According to r²SCAN+SOC, the Zr-V-Ga compound ZrVGa (space group I4/mmm) has an energy of formation of -0.45 eV/atom.

At the r²SCAN level, MgCdPbSiPAs3 (space group P1) shows an energy of formation of -0.24 eV/atom.

According to GGA-PBEsol, CdAlSbSe (space group R3m) has an energy of formation of -0.37 eV/atom.

At the r²SCAN+rVV10 level, Cd4HgSe5 (space group I-4m2) (remark: doubtful: it includes the strain energy of another functional's geometry) shows an energy of formation of -0.62 eV/atom.

At the SevenNet-0 (machine-learned potential) level, Li$_{4}$OBr$_{2}$ (space group I4/mmm) shows an energy of formation of -1.72 eV/atom.

At the SCAN+rVV10 level, SbBiTeSe$_{2}$ (space group Cm) shows an energy of formation of -0.20 eV/atom.

At the RPA@PBEsol level, L12 AuCu$_{3}$ (remark: doubtful: it includes the strain energy of another functional's geometry) shows an energy of formation of -0.07 eV/atom. Experiment gives it a formation enthalpy of -28.45 kJ/mol, or -0.07372 eV/atom (quoted from Orr).

At the r²SCAN-L level, WPt (space group P-1) (remark: doubtful: it includes the strain energy of another functional's geometry) shows an energy of formation of -0.11 eV/atom.

At the LDA level, Al$_{2}$PAs (space group Pmc2$_{1}$) (remark: doubtful: it includes the strain energy of another functional's geometry) shows an energy of formation of -0.53 eV/atom.

At the GGA-PBEsol level, NaIF$_{2}$ (space group P6$_{3}$/mmc) shows an energy of formation of -1.81 eV/atom.

According to LDA, the Mg-Sc-Pt compound Mg$_{2}$ScPt$_{3}$ (space group P4/mmm) (remark: doubtful: it includes the strain energy of another functional's geometry) has an energy of formation of -1.02 eV/atom.

At the TM level, HfSn$_{2}$S$_{3}$Se$_{3}$ (space group P3m1) (remark: doubtful: it includes the strain energy of another functional's geometry) shows an energy of formation of -0.84 eV/atom.

According to GAM, YAlH6 (space group R-3m) has an energy of formation of 0.20 eV/atom.

At the r²SCAN level, MgCd2O3 (space group Immm) shows an energy of formation of -1.78 eV/atom.

At the HSE06 level, the Ti-Rh-Ni-Al compound TiRhNiAl (space group F$\bar{4}$3m) (remark: doubtful: it includes the strain energy of another functional's geometry) shows an energy of formation of -0.89 eV/atom.

According to WC, beryllium aluminum telluride (BeAl$_{2}$Te$_{4}$) (space group I$\bar{4}$) (remark: doubtful: it includes the strain energy of another functional's geometry) has an energy of formation of -0.38 eV/atom.

At the MACE-MPA-0 (machine-learned potential) level, La$_{2}$Sn$_{2}$S$_{3}$OCl$_{2}$ (space group Pm) shows an energy of formation of -1.79 eV/atom.

At the GGA-PBEsol level, Al$_{4}$PAs$_{2}$Sb (space group P$\bar{4}$2m) shows an energy of formation of -0.36 eV/atom.

At the r²SCAN level, Mg2ZnP2 (space group P3m1) shows an energy of formation of -0.64 eV/atom.

At the MACE-MPA-0 (machine-learned potential) level, the Nb-Fe-Zn compound Nb$_{2}$FeZn$_{3}$ (space group R$\bar{3}$m) shows an energy of formation of -0.06 eV/atom.

According to OFR2, B$_{2}$NAs (space group Pmn2$_{1}$) has an energy of formation of -0.05 eV/atom.

According to AM05, the Ba-Mg compound Ba$_{3}$Mg$_{2}$ (space group P$\bar{3}$m1) has an energy of formation of 0.06 eV/atom.

According to GGA-PBEsol, scandium indium gallium nitride (ScIn$_{3}$Ga$_{2}$N$_{6}$) (space group P3m1) has an energy of formation of -0.42 eV/atom.

According to LDA, Zr$_{4}$Se$_{7}$S (space group Cm) (remark: doubtful: it includes the strain energy of another functional's geometry) has an energy of formation of -1.41 eV/atom.